{"compound": "rhombohedral Ga2In2PAs3", "space_group": "R3m", "method": "PBEsol", "atomic volume [Å^3/atom]": 24.7}
{"compound": "Ni2AsI", "space_group": "R3m", "method": "PBEsol", "remark": "without LO-TO splitting", "highest Γ-point phonon frequency [cm⁻¹]": 274}
{"compound": "tetragonal vanadium monoxide", "space_group": "I4/mmm", "method": "LAK", "highest spin magnetic moment among all atomic sites [Bohr magnetons]": 2.546}
{"compound": "monoclinic Ni2PtRuGe4", "space_group": "Pm", "system": "+2.4% isotropic strain within the (001) plane", "method": "PBEsol", "lattice parameter along the a axis [Å]": 5.498, "lattice parameter b [Å]": 3.631, "unit-cell edge length c [Å]": 5.898, "density ρ [g/cm3]": 9.930, "nearest-neighbor distance averaged over all atoms [Å]": 2.416, "distance from nickel to the closest atom in its first coordination shell [Å]": 2.410}
{"compound": "monoclinic AlGaIn2Se6", "space_group": "Cm", "method": "PBE+D3", "conduction-band effective mass [mₑ]": 0.17}
{"compound": "orthorhombic BiLiTeO6", "space_group": "Imma", "system": "+1.5% biaxial (001) strain at constant perpendicular cell length", "method": "PET-OMat-S+D3(BJ) (machine-learned potential)", "strain energy [meV atom⁻¹]": 4.559, "mean in-plane normal stress in the tension-positive convention [GPa]": 3.002}
{"compound": "IrOTe", "space_group": "P3m1", "method": "PBE", "bulk elastic modulus [GPa]": 59}
{"compound": "monoclinic Ni8Ge5Si3", "space_group": "Pm", "method": "PBE", "distance from germanium to the closest atom in its first coordination shell [Å]": 2.346, "longest Ge–X distance (X = first-shell neighbor) [Å]": 2.822}
{"compound": "rhombohedral FeMgO3", "space_group": "R-3", "system": "+2% isotropic strain within the (0001) plane", "method": "PBE", "lattice parameter along the a axis [Å]": 5.053, "unit-cell edge length c [Å]": 13.53, "density ρ [g/cm3]": 4.268, "nearest-neighbor distance averaged over all atoms [Å]": 1.935, "distance from iron to the closest atom in its first coordination shell [Å]": 1.907, "longest Fe–X distance (X = first-shell neighbor) [Å]": 1.913}
{"compound": "Fe2Ni", "space_group": "P-3m1", "method": "LDA", "DOS within ~0.2 eV of EF [states/eV per atom]": 1.259, "avg. Fermi velocity vF [10⁵ m/s]": 2.615, "spin polarization ratio near the Fermi energy [%]": -75.01, "highest spin magnetic moment among all atomic sites [Bohr magnetons]": 2.667}
{"compound": "Sn4GeS5Se5", "space_group": "P3m1", "method": "PET-OMat-S+D3(BJ) (machine-learned potential)", "remark": "without LO-TO splitting", "highest Γ-point phonon frequency [cm⁻¹]": 338}
{"compound": "NaBiZr2O6", "space_group": "P4mm", "method": "HSE06@PBE", "theoretical band gap [eV]": 4.31}
{"compound": "D022 VNi3", "space_group": "I4/mmm", "method": "rSCAN", "DOS within ~0.2 eV of EF [states/eV per atom]": 0.616, "avg. Fermi velocity vF [10⁵ m/s]": 2.917}
{"compound": "trigonal Al3SbAs2", "space_group": "P3m1", "system": "-3% isotropic strain within the (0001) plane", "method": "LDA", "atomic volume [Å^3/atom]": 23.2}
{"compound": "hexagonal Al3LaC3", "space_group": "P6_3/mmc", "system": "-2.4% isotropic strain within the (0001) plane", "method": "PBEsol", "lattice parameter along the a axis [Å]": 3.390, "unit-cell edge length c [Å]": 18.02, "density ρ [g/cm3]": 4.739, "nearest-neighbor distance averaged over all atoms [Å]": 2.108, "distance from carbon to the closest atom in its first coordination shell [Å]": 1.957, "longest C–X distance (X = first-shell neighbor) [Å]": 2.072}
{"compound": "tetragonal TaBiCa2O6", "space_group": "P4/mmm", "system": "at 12 GPa", "method": "PBEsol", "DOS within ~0.2 eV of EF [states/eV per atom]": 0.151}
{"compound": "trigonal hafnium ditelluride", "space_group": "P-3m1", "method": "PBE", "remark": "doubtful: it includes the strain energy of another functional's geometry", "formation enthalpy [eV/atom]": -0.81}
{"compound": "In3As2Sb", "space_group": "I-4m2", "method": "PBE", "formation enthalpy [eV/atom]": -0.18}
{"compound": "rhombohedral NbLi2AsO6", "space_group": "R3", "method": "PBE", "atomic volume [Å^3/atom]": 10.8}
{"compound": "LaYGa2O6", "space_group": "R32", "system": "+1% uniaxial strain along [0001]", "method": "PBEsol", "atomic volume [Å^3/atom]": 11.4}
{"compound": "Bi2Ga2As3Br3", "system": "sheet", "method": "vdW-DF-cx", "remark": "doubtful", "ionisation energy [eV]": 5.76}
{"compound": "rhombohedral Sn2ZnMgO6", "space_group": "R3", "method": "PBEsol", "atomic volume [Å^3/atom]": 11.4}
{"compound": "rhombohedral Sn2Ge2SSe3", "space_group": "R-3m", "system": "+2.4% biaxial (0001) strain at constant perpendicular cell length", "method": "LDA", "strain energy [meV atom⁻¹]": 10.83, "mean in-plane normal stress in the tension-positive convention [GPa]": 3.165}
{"compound": "orthorhombic Al3P2N", "space_group": "Cmc2_1", "method": "PBE", "remark": "doubtful: it includes the strain energy of another functional's geometry", "formation enthalpy [eV/atom]": -0.81}
{"compound": "potassium chloride", "system": "at 2 GPa", "method": "PBE+D3(BJ)", "theoretical band gap [eV]": 5.36, "experiment": "KCl (Fm-3m) at ambient pressure: band gap 8.7 eV"}
{"compound": "hexagonal ZrBaTe3", "space_group": "P6_3/mmc", "method": "PBE", "formation enthalpy [eV/atom]": -1.18}
{"compound": "trigonal Al2LuYO6", "space_group": "P-3m1", "method": "PBEsol", "lowest zone-centre optic mode frequency (negative when imaginary) [cm⁻¹]": 94.30}
{"compound": "rhombohedral GaScO3", "space_group": "R3c", "method": "HSE06", "theoretical min. direct gap [eV]": 5.744}
{"compound": "tetragonal Tl2ClBr", "space_group": "P4/mmm", "method": "PBEsol", "remark": "without LO-TO splitting", "highest Γ-point phonon frequency [cm⁻¹]": 69}
{"compound": "Sn6O", "space_group": "P-31c", "method": "PBEsol", "remark": "doubtful: it includes the strain energy of another functional's geometry", "formation enthalpy [eV/atom]": -0.25}
{"compound": "ReO3-type tungsten(VI) oxide", "system": "+3% biaxial (001) strain at constant perpendicular cell length", "method": "PBE", "lowest zone-centre optic mode frequency (negative when imaginary) [cm⁻¹]": -423.8}
{"compound": "rhombohedral GeSi4", "space_group": "R3m", "system": "+1% isotropic strain within the (10-10) plane", "method": "PBEsol", "strain energy [meV atom⁻¹]": 2.381, "mean in-plane normal stress in the tension-positive convention [GPa]": 1.885}